Computed values

| formula | space group | system | functional | remark | volume per atom [Å3/atom] | observed |
|---|---|---|---|---|---|---|
| ordered Cd0.125Hg0.125Zn0.75Se | P3m1 | - | PET-MAD-S 1.6 (machine-learned potential) | - | 24.3 | - |
| YLaMg | I4mm | - | r2SCAN | - | 31.4 | - |
| Pt2TiSe4Te2 | P-3m1 | - | r²SCAN+D3(BJ) | - | 22.9 | - |
| LiGaO2 (lithium gallium oxide) | R-3m | - | PBEsol | - | 10.8 | LiGaO2 (Pna21): volume = 10.75 Å³/atom (diffraction) |
| Ta2GaC MAX phase | P63/mmc | - | r²SCAN+rVV10 | - | 14.0 | - |
| ZnCoZrSc | P4mm | - | PBEsol | - | 16.5 | - |
| cubic BZO | Pm-3m | - | PBEsol | - | 14.6 | volume = 14.73 Å³/atom (diffraction) |
| SnHgAg2Se4 | I-42m | - | r²SCAN+rVV10 | - | 27.7 | SnHgAg2Se4 (Pmn21): volume = 27.13 Å³/atom (diffraction) |
| ordered Si0.25Ge0.75O2 | P-4 | under biaxial strain of +1.2% in the (001) plane | r2SCAN | - | 15.8 | - |
| TaInS2 | P-6m2 | +1.2% uniaxial strain along [0001] | TM | - | 20.5 | - |
| WSiO4 | I41md | - | MACE-MPA-0 (machine-learned potential) | - | 10.2 | - |
| MoTiS4 | R3m | -2.4% uniaxial strain parallel to [1-100] | GFN1-xTB (tight binding) | doubtful: it relaxed to a cell whose proportions differ from the given one's by over 8% | 17.2 | - |
| ordered GeS1.75Te0.25 | Pm | - | rVV10 | - | 21.9 | - |
| ordered Cd0.5Hg0.5S0.5Te0.5 | Pmm2 | - | TPSS | - | 31.3 | - |
| Ga6HfMg | P4/mmm | - | r2SCAN | - | 17.0 | - |
| Na2ZnSiTe4 | I-4 | - | r²SCAN+rVV10 | - | 31.9 | - |
| Zr6PdSi2 | P-62m | - | HSE06 | - | 19.8 | - |
| PbHg3S4 | I-42m | - | HSE06 | - | 28.1 | - |
| Al2MnNb | Imm2 | - | PBEsol | - | 13.9 | - |
| ScPtZn | I4mm | - | r2SCAN | - | 16.6 | - |
| LaCsO2 | P6_3/mmc | - | PET-MAD-S 1.6 (machine-learned potential) | - | 20.9 | - |
| AlGa2N2P | Imm2 | under biaxial strain of +1.5% in the (100) plane | r2SCAN | - | 14.1 | - |
| TiTa2WN4 | P3m1 | - | PBEsol | - | 10.2 | - |
| RbBeSb | P-6m2 | - | LDA | - | 27.6 | - |